Simulation summary

Crystal & Symmetry & System & Functional & Remark & Result & measured \\
\hline
Li₂MgI₄ & P1̄, triclinic & - & r2SCAN & - & energy relative to the ordered Cmmm structure 28.85 meV per atom & - \\
XeC₂O₄F₂ & C2/m, monoclinic & (100) plane strained biaxially by -1.5% & rVV10 & - & V/N 16.6 A^3/atom & - \\
tetragonal Pb₃O₄ & - & -1.2% strain applied along the [110] axis & r2SCAN & - & m_e* 0.38 m_0 & - \\
RhCo₄ & I4/m, tetragonal & - & PET-OMat-S (machine-learned potential) & - & V/N 11.7 A^3/atom & - \\
La₂Rh₄GaAl₃ & P4̄m2, tetragonal & - & PBEsol & - & calculated VBM–CBM gap 0.00 eV & - \\
C₆H₆N₄O₂ & P1̄, triclinic & - & HSE06+D3(BJ) & doubtful & harmonic average of the effective mass of holes over crystal directions 4.857 m_0 & - \\
ZrSeTe & I212121 & - & PBEsol & - & V/N 34.2 A^3/atom & - \\
Cr₂PdTe₆ & P3̄1m, trigonal & +1% strain applied along the [112̄0] axis & rev-vdW-DF2 & - & electronic density of states near the Fermi level (within about 0.2 eV) 0.447 states/eV per atom; spin polarization near the Fermi level 34.97 %; maximum local spin moment 2.693 μB; E(ε) − E(0) 0.331 meV per atom; uniaxial stress (tension positive) 0.465 GPa & - \\
CsCd₄N₂As & P4/mmm, tetragonal & constrained to the CsZn₄N₂As lattice & PBEsol & - & reflectance at 589 nm 39.04 %; real refractive index (589 nm) 3.953; imaginary part of the refractive index at 589 nm 1.187; real refractive index (193 nm) 1.444; imaginary part of the refractive index at 193 nm 1.743 & - \\
Gd5Ga2P & Amm2 & - & PBE+U & - & ΔH_f -0.66 eV/atom & - \\
AgCu₆Ge & P6̄m2, hexagonal & - & SevenNet-l3i5 (machine-learned potential) & - & lowest zone-centre optic mode frequency (negative when imaginary) 71.74 1/cm & - \\
Sc₂TeS & P4/mmm, tetragonal & - & rSCAN & - & V/N 21.9 A^3/atom & - \\
Nb3P2 & P4/mbm & - & r2SCAN+SOC & - & electronic density of states near the Fermi level (within about 0.2 eV) 0.621 states/eV per atom & - \\
VPbO₂ & R3̄m, rhombohedral & - & HISS & - & V/N 14.3 A^3/atom & - \\
Ag₂HgSnSe₄ & Pmn2₁, orthorhombic & +3% strain applied along the [010] axis & r2SCAN & - & lattice constant a 8.356 angstrom; unit cell dimension b 7.724 angstrom; c-axis length 7.045 angstrom; ρ_calc 6.215 g/cm^3; average nearest-neighbor distance 2.596 angstrom; shortest bond length from Ag to its first coordination sphere 2.641 angstrom & Ag2HgSnSe4 (Pmn21): a = 8.461, b = 7.34, c = 6.99 Å (diffraction, on the paper's own axes); unstrained Ag2HgSnSe4 (orthorhombic, Pmn21): density 6.523 g/cm³ (calculated from X-ray cell) \\
Li2LaYS4 & I-4m2 & - & WC & - & calculated VBM–CBM gap 1.90 eV & - \\
RbClF₆ & R3̄m, rhombohedral & - & BEEF-vdW & doubtful & harmonic average of the effective mass of holes over crystal directions 5.616 m_0 & - \\
CaCdPH & P6₃mc, hexagonal & - & HSE06 & doubtful: it includes the strain energy of another functional's geometry & ΔH_f -0.62 eV/atom & - \\
CuMoF₆ & P3, trigonal & - & PBEsol & doubtful & net magnetization 0.12 Bohr magnetons per atom & - \\
SnO & Pmn2₁, orthorhombic & -1.5% (100) biaxial strain, out-of-plane dimension fixed & r2SCAN+rVV10 & - & m_e* 0.32 m_0 & - \\
Co4Cu3 & I4/mmm & - & EAM (force field) & - & elastic tensor component C44 89.38 GPa; Poisson's ratio (Hill) 0.318; longitudinal sound velocity v_l (polycrystalline) 5.004 km s⁻¹; transverse sound velocity v_t of the polycrystalline aggregate 2.584 km s⁻¹; Debye characteristic temperature from elastic data 382.2 K & - \\
InSe & - & atomically thin sheet, uniaxial strain of +1.6% parallel to the shortest primitive vector & vdW-DF-C09 & doubtful & harmonic average of the effective mass of holes over crystal directions 4.029 m_0 & - \\
AcMnTeO₆ & P3̄1c, trigonal & - & r2SCAN & - & V/N 14.2 A^3/atom & - \\
Zr₃Pt₂Si₄ & C2/m, monoclinic & (010) plane strained biaxially by +1.5% & r2SCAN & - & V/N 17.0 A^3/atom & - \\